PBE0 run on monoclinic ZrLi2O3 finished: low-frequency dielectric constant = 36.1 [measured: static permittivity = 14.1 (powder, microwave dielectric measurement)]
DFT-HSE06 run on NaCu3Se2 (C2/m) finished: calculated energy gap = 0.77 eV
DFT-r2SCAN run on ZnAg2GeTe4 (I-4) finished: ΔH_f = -0.22 eV per atom
HSEsol run on In2AlN3 (Cmc21) finished: cell volume per atom = 13.2 Å³/atom
DFT-r2SCAN run on rock-salt ScAs finished: electrical resistivity of a square nanowire 8 nm wide at 300 K (r2SCAN, with any SOC correction) = 69.1 uOhm cm, τ_Drude (300 K, r2SCAN, SOC-corrected where applicable) = 39.7 fs, Ziman resistivity ρ_e-ph at T = 77 K (r²SCAN plus SOC correction, if any) = 1.77 uOhm cm, plasma frequency (r2SCAN, with any SOC correction) = 2.60 eV, phonon-limited TCR at 300 K (r2SCAN, including any SOC correction) = 0.391 % per K, resistivity along the most resistive direction divided by that along the least resistive (r²SCAN, any spin-orbit correction included) = 1.00
DFT-r2SCAN run on Mg3Ag4 (I4/mmm) finished: mass density = 6.72 g/cm³, energy above the convex hull of competing phases = 8 meV atom⁻¹, E_coh per atom = 2.55 eV per atom, D(E_F) = 0.27 per eV per atom
r2SCAN, harmonic run on calcium zinc fluoride (CaZn2F6) (P-31m) finished: r²SCAN maximum phonon frequency ω_max = 491 cm^-1, min. cell-doubling phonon freq. (r2SCAN, imaginary as negative) = 49 cm^-1, ratio of upper to lower edge energy of the lowest-energy phonon gap with the r2SCAN meta-GGA (taken as 1 if gapless) = 1, one-dimensional root-mean-square displacement of fluorine at 0 K from r2SCAN = 0.0648 Å, fluorine phonon band centre ω_av from r2SCAN = 276.7 cm^-1, ⟨F⟩_F (r²SCAN) = 101 N/m
Meep, on r2SCAN+rVV10 with the gap of HSE06 run on ordered Ga0.5Al0.5Sb (P-4m2) finished: WGP extinction ratio at λ = 193 nm = 14.2 dB, transmittance of the wire-grid polarizer at 193 nm = 33 %